Simulation summary

tetragonal SrPtAl6 (P4/mmm) was studied in r2SCAN-L, where its average volume per atom equals 19.8 Å^3/atom.
Within rev-vdW-DF2, monoclinic ordered TiBr0.5Cl1.5I (Pm) is found to have an average volume per atom of 28.8 Å^3/atom.
CrTiZrN3 (I4mm) was studied in PET-OMat-S (machine-learned potential), where its average volume per atom equals 10.4 Å^3/atom.
tetragonal CrFe2Ni5 (I4/mmm) was studied in DFT (PBEsol) (remark: doubtful), where its average volume per atom equals 10.7 Å^3/atom.
Within DFT (PBEsol), Pb4Si4Ge5C3 (Imm2) is found to have an average volume per atom of 21.1 Å^3/atom.
Within hybrid DFT (HSE06), tetragonal Cs2MgSnTe4 (I-42m) is found to have an average volume per atom of 40.5 Å^3/atom.
A15 W3Si was studied in AM05, where its average volume per atom equals 14.7 Å^3/atom.
Within SevenNet-l3i5 (machine-learned potential), monoclinic Pd2In3 (C2/m) is found to have an average volume per atom of 20.8 Å^3/atom.
monoclinic Pd2Pt8Ag (C2/m) was studied in EAM (force field), where its average volume per atom equals 14.9 Å^3/atom.
Within DFT (r2SCAN), monoclinic V3Si4Ge2 (C2) is found to have an average volume per atom of 13.1 Å^3/atom.
rhombohedral ordered ScAs0.5Sb0.5 (R-3m) was studied in PET-OMat-S (machine-learned potential), where its average volume per atom equals 23.0 Å^3/atom.
tetragonal RhPd5 (P4/mmm) was studied in DFT (PBEsol), where its average volume per atom equals 14.4 Å^3/atom.
In5BAs6 (Pm) was studied in DFT (PBEsol), where its average volume per atom equals 25.4 Å^3/atom.
Al3SbAs2 (Cmcm) was studied in DFT (r2SCAN), where its average volume per atom equals 19.9 Å^3/atom.
Within DFT (r2SCAN), Y5AuTe4 (I4/m) is found to have an average volume per atom of 29.0 Å^3/atom.
monoclinic ordered InGaS0.5Te2.5 (Cm) was studied in PET-OMat-S (machine-learned potential), where its average volume per atom equals 34.1 Å^3/atom.
Within SevenNet-l3i5 (machine-learned potential), cubic ScPd2Ga (Fm-3m) is found to have an average volume per atom of 16.4 Å^3/atom. When it is measured, the volume is 15.97 Å³/atom (diffraction).
tetragonal Al4CN2S (I-42m) was studied in DFT (r2SCAN), where its average volume per atom equals 12.6 Å^3/atom.
Within PET-OMat-S (machine-learned potential), tetragonal K2Mg2AsBi (P4mm) is found to have an average volume per atom of 31.1 Å^3/atom.
AgAlClBr3 (P1) was studied in DFT (r2SCAN), where its average volume per atom equals 31.8 Å^3/atom.
Within hybrid DFT (HSE06), Zr2O (Pnnm) is found to have an average volume per atom of 15.7 Å^3/atom.
monoclinic CuAuInAlTe4 (C2) was studied in hybrid DFT (HSE06), where its average volume per atom equals 30.2 Å^3/atom.
Within SevenNet-0 (machine-learned potential), tetragonal Ni6SnSe2 (I4mm) is found to have an average volume per atom of 14.2 Å^3/atom.
Within rSCAN, tetragonal Al2PBi (I-42d) is found to have an average volume per atom of 25.5 Å^3/atom.
Within AM05, BaLa3 (R-3m) is found to have an average volume per atom of 38.5 Å^3/atom.
Within DFT (PBEsol), orthorhombic SrLaNSe (Pca21) is found to have an average volume per atom of 25.7 Å^3/atom.
monoclinic ordered In0.5Ga0.5P0.5Sb0.5 (Cm) was studied in DFT (PBEsol), where its average volume per atom equals 26.8 Å^3/atom.
monoclinic Ba3Sc2Bi4 (C2/m) was studied in PET-OMat-S (machine-learned potential), where its average volume per atom equals 40.3 Å^3/atom.
Hf3TiN (Amm2) was studied in PET-OMAD-S (machine-learned potential), where its average volume per atom equals 17.1 Å^3/atom.
BaNi2Zn3 (Cmcm) was studied in DFT (r2SCAN), where its average volume per atom equals 17.7 Å^3/atom.
tetragonal MnFe4PtNi4 (P4mm) was studied in DFT (PBEsol), where its average volume per atom equals 11.3 Å^3/atom.
Within DFT (PBEsol), cubic U4Pd3PtAu16 (P-43m) is found to have an average volume per atom of 18.6 Å^3/atom.